cubic perovskite calcium stannate (space group Pm-3m, #221) by revPBE -> volume 14 Å³ per atom; vs experiment: volume = 12.28 Å³/atom (diffraction)
InScO3 (space group R32, #155) by PBEsol -> volume 12 Å³ per atom